Calculated properties

With LDA, we obtain for rhombohedral In3Al4P3As4 in #160 (-1.6% uniaxial deformation along [0001]) a computed bandgap energy of 0.85 eV.
With HSE06@PBE, we obtain for trigonal In2AlP2As in #156 (at a pressure of 2 GPa) a computed bandgap energy of 1.71 eV.
With PBE0+D3(BJ)-ATM, we obtain for orthorhombic Sr3Zr2TiO9 in #65 (shear strain of +2.25% between the [010] and [100] directions) a computed bandgap energy of 4.89 eV.
With HSE06@PBE, we obtain for rhombohedral PbSi5N8 in #166 (+3% (0001) biaxial strain) a computed bandgap energy of 2.04 eV.
Calculations on monoclinic Ge4SSeTe2 in #6 with rev-vdW-DF2 yield a computed bandgap energy of 0.53 eV.
Calculations on orthorhombic Cs2Ge2Br3I3 in #47 (at the lattice parameters of Cs2Sn2Br3I3) with HSE yield a computed bandgap energy of 1.54 eV.
With HSE, we obtain for ZrGe2SiO8 in Pmmm a computed bandgap energy of 2.90 eV.
Calculations on Hf3NbO8 in P-4m2 (+1.6% biaxial strain in the (110) plane, other dimensions held) with GGA-PBE yield a computed bandgap energy of 0.00 eV.
With HSE06@PBE, we obtain for orthorhombic HfZrSe4 in #59 a computed bandgap energy of 1.14 eV.
Calculations on triclinic Ga8SnGeO16 in #2 (-1% (010) biaxial strain) with PBEsol+D3 yield a computed bandgap energy of 2.24 eV.
Calculations on Ag2Cu2TeO6 in C2/m (on the lattice of Na2Cu2TeO6) with PBE0 yield a computed bandgap energy of 2.59 eV.
With PBE+D3(BJ), we obtain for orthorhombic Ta2NbMoSe8 in #44 (+3.6% (010) biaxial strain) a computed bandgap energy of 0.00 eV.
Calculations on orthorhombic InS in #58 (shear strain of +1.5% between the [100] and [001] directions) with r²SCAN yield a computed bandgap energy of 1.80 eV. Measurements on unstrained InS (Pnnm) find a band gap of 1.9 eV (single crystal, 300 K, optical measurements).
With TPSS, we obtain for tetragonal HfTeF2 in #123 (-1% (001) biaxial strain) (remark: doubtful: the gap is so narrow that the bands may be crossed or inverted) a computed bandgap energy of 0.12 eV.
With GGA-PBEsol, we obtain for tetragonal PrBi2O4I in #123 (-1% uniaxial deformation along [100]) a computed bandgap energy of 0.00 eV.
With WC, we obtain for Fe2Co2N in P4/mmm (at 10 GPa) a computed bandgap energy of 0.00 eV.